Computed values

* CaV2O5 (P21/m): rMS-RPBEl largest spin moment on one atom 0.989 μB
* YMn3Al4O12 (Im-3), Zn substituting for Mn, 1 in 6: PBEsol (remark: not the ground state) largest spin moment on one atom 3.585 μB
* Ba3IrO6 (C2/m): r2SCAN (remark: not the ground state) largest spin moment on one atom 1.387 μB
* FePtNi2 (I4/mmm), (100)-oriented surface, slab thickness = 3.6 Å: HSE06 (remark: doubtful: the result may have an error that comes from the set-up or the analysis) largest spin moment on one atom 3.440 μB
* 15R-carborundum (R3m), Mo_{Si} (site 5 of 5), with 5% molybdenum: r2SCAN (remark: doubtful) largest spin moment on one atom 1.093 μB
* Sr2UNiO6 (Fm-3m): PBEsol+U largest spin moment on one atom 1.390 μB, Poisson's ratio (Hill average) 0.339, longitudinal speed of sound in a polycrystal 5.375 km/s, transverse speed of sound in a polycrystal 2.653 km/s, elastic Debye temperature 373.7 K
* PtNi2Ag3O6 (C2/m), (010)-oriented surface, slab thickness = 4.5 Å: HSE06 largest spin moment on one atom 1.600 μB
* Mn3Ga4 (R-3m), (0001)-oriented surface, slab thickness = 6.5 Å: r2SCAN (remark: doubtful: the cells may be in different spin or electronic states, so their differences needn't come from the stated change) largest spin moment on one atom 3.627 μB
* LiFeAl2O6 (C2/m): r²SCAN+rVV10 (remark: not the ground state) largest spin moment on one atom 2.554 μB
* MgMn2Cl6 (C2/m), neutral V_{Cl} (next to 2 Mg and 1 Mn), cell size N_atoms = 36: r2SCAN (remark: not the ground state) largest spin moment on one atom 4.562 μB
* MnPtSe4 (C2/m), freestanding sheet, 2 ML: HSE06 (remark: not the ground state) largest spin moment on one atom 3.703 μB
* Mg6CoNiO8 (P4/mmm): EV93 (remark: doubtful: the moment doesn't fit the electron count, so bands are partly filled on this k-mesh) largest spin moment on one atom 2.361 μB
* Cs8LiNi11S16 (Amm2): r2SCAN largest spin moment on one atom 0.280 μB
* Ba3Ti2MnO9 (P-3m1): AM05 largest spin moment on one atom 2.632 μB
* Rb2VCl3F (Immm), (100)-oriented surface, slab thickness = 10.5 Å: PBEsol (remark: not the ground state) largest spin moment on one atom 2.304 μB
* Cs2InCrBr6 (Fm-3m): r²SCAN+rVV10 (remark: not the ground state) largest spin moment on one atom 3.012 μB
* Ru2CoAl3 (P4/mmm), (101) surface, 8.4 Å film: r²SCAN+SOC largest spin moment on one atom 1.205 μB, largest orbital moment on one atom, in size 0.057 μB
* γ-dinickel orthosilicate, W_{Ni}, with 12.5% tungsten: r²SCAN+rVV10 (remark: doubtful: differences from other cells or methods may come from unequal k-meshes, smearings or other settings) largest spin moment on one atom 1.668 μB
* Tl2MnSnBr6 (R-3): MS0 largest spin moment on one atom 4.519 μB
* ilmenite-type nickel titanium trioxide: TM (remark: not the ground state) largest spin moment on one atom 1.595 μB [lab value: ordered moment = 2.25 μB (powder, for Ni, neutron diffraction)]
* Sr2Cu2SSeF2 (P4mm), neutral Cu-on-Se antisite, 32-atom cell: r²SCAN+D3(BJ) largest spin moment on one atom 0.064 μB
* plutonium(III) iodide (PuI3) (Cmcm), freestanding sheet, 2 ML: optPBE-vdW largest spin moment on one atom 5.138 μB
* VP2S6 (R3), freestanding sheet, 2 ML: r²SCAN+rVV10 largest spin moment on one atom 1.364 μB
* Rb2NaCuF6 (Fm-3m): r²SCAN+SOC largest spin moment on one atom 1.142 μB, largest orbital moment on one atom, in size 0.072 μB